{"formula": "zinc-blende BeSe", "sg": "F-43m", "xc": "PET-OMAD-S (machine-learned potential)", "G_Hill [GPa]": 51.22, "isotropic Young's modulus in the Voigt–Reuss–Hill (VRH) scheme [GPa]": 125.4, "C11 [GPa]": 123.9, "C12 [GPa]": 51.58, "C44 [GPa]": 64.70, "frequency of the highest optical mode at Γ in the computed cell [cm⁻¹]": 601.2}
{"formula": "Mg2Si", "sg": "Fm-3m, No. 225", "case": "-1.6% biaxial strain in the (001) plane", "xc": "HSE06 hybrid DFT", "calculated electronic band gap [eV]": 0.47, "experiment": "unstrained Mg2Si (Fm-3m): band gap = 0.77 eV (extrapolated to 0 K)"}